Experiment gives In2Te3 (F-43m) a volume of 35.18 Å³/atom (diffraction). According to BEEF-vdW, In2Te3 (F-43m) has a mean atomic volume of 38.8 Å3/atom.
According to RPA@r2SCAN, V2WFe (Fm-3m) has an enthalpy of formation of -0.05 eV/atom.
At the rVV10 level, In2Ga2PSb3 (P3m1) (at 6 GPa) shows a mean atomic volume of 28.1 Å3/atom.
At the TM level, Ag4PbBi (F-43m) shows a density of electronic states g(E) within roughly 0.2 eV on either side of the Fermi level of 0.377 states/eV per atom.